[HSE06@PBE] pyrite-type tin dioxide, external pressure of 8 GPa: calculated smallest valence-to-conduction band gap at the same k-point = 2.695 eV; vs lab value: SnO2 (rutile, P42/mnm) at ambient pressure: band gap 3.8 eV (powder, UV-vis-NIR diffuse reflectance)
[PBEsol+U] manganese phosphorus trisulfide, freestanding sheet (remark: not the ground state): maximum atom-resolved spin moment = 4.512 μ_B